DFT results

1. thortveitite-type Mn$_2$P$_2$O$_7$, at 3 GPa: r2SCAN net magnetic moment μ 0.91 μB per atom
2. body-centered cubic Co: PBEsol net magnetic moment μ 1.69 μB per atom; vs lab value: saturation moment per atom = 1.41 μB (bcc)
3. lanthanum iron hafnium oxide La$_3$Fe$_5$HfO$_{14}$ in P321: r2SCAN net magnetic moment μ 0.22 μB per atom
4. 1T-CrSe$_2$: r2SCAN+rVV10 net magnetic moment μ 0.77 μB per atom
5. Cr4AlSnC2 in P-6m2, +2.4% biaxial strain in the (0001) plane, other dimensions held: PBE+D2 net magnetic moment μ 0.38 μB per atom
6. FeCo7 in Pmm2: PBE net magnetic moment μ 1.70 μB per atom
7. KVOS in Pmm2, on the lattice of KVOSe: r2SCAN net magnetic moment μ 0.50 μB per atom
8. Ni2MnGa in Fm-3m: PBEsol net magnetic moment μ 0.99 μB per atom; vs lab value: saturation moment per atom = 1.05 μB
9. Cs2MoNaF6 in Fm-3m, +2.4% biaxial strain in the (111) plane: r2SCAN net magnetic moment μ 0.30 μB per atom
10. CsCoP$_3$O$_9$ in P1: r2SCAN net magnetic moment μ 0.00 μB per atom
11. intermetallic CoTi in Pm$\bar{3}$m: SCAN (remark: not the ground state; doubtful) net magnetic moment μ 0.45 μB per atom
12. intermetallic LuFePt in Imma: r2SCAN net magnetic moment μ 0.85 μB per atom
13. intermetallic Ti$_2$CoAl in P4/mmm: MS2 net magnetic moment μ 0.23 μB per atom
14. hafnium cobalt phosphide Hf$_4$CoP in P4/mcc: PBE net magnetic moment μ 0.00 μB per atom
15. intermetallic NaMnBi in P4/nmm: vdW-DF-cx net magnetic moment μ 0.00 μB per atom
16. intermetallic NiPt in R$\bar{3}$m: LAK net magnetic moment μ 0.60 μB per atom; vs lab value: Ni0.5Pt0.5 (alloy, Fm-3m): saturation moment per atom = 0.22 μB (average moment per atom)